First-principles data

formula; space group; case; theory; remark; compression modulus [GPa]; lab value
TiMn4In; F-43m; -; GGA-PBEsol; -; 205; -
MgZn3Se2Te2; Pmm2; -; GGA-PBEsol; -; 53; -
LaSc2ZnN; P4/mmm; -; r²SCAN; -; 88; -
C18H16Cl2N4O2Te2; P-1; -; rVV10; -; 13; -
Cr3Pt5; P4/mmm; lattice fixed to that of V3Pt5; PET-OMat-S (machine-learned potential); -; 165; -
V2Co3; Cmcm; -; PET-OMat-S (machine-learned potential); -; 195; -
NbP; Pnma; -; r²SCAN; -; 189; NbP (I41md): bulk modulus = 207 GPa (synchrotron XRD in a diamond anvil cell)
MnZn4Cd2; I4/mmm; -; MACE-MPA-0 (machine-learned potential); not the ground state; 65; -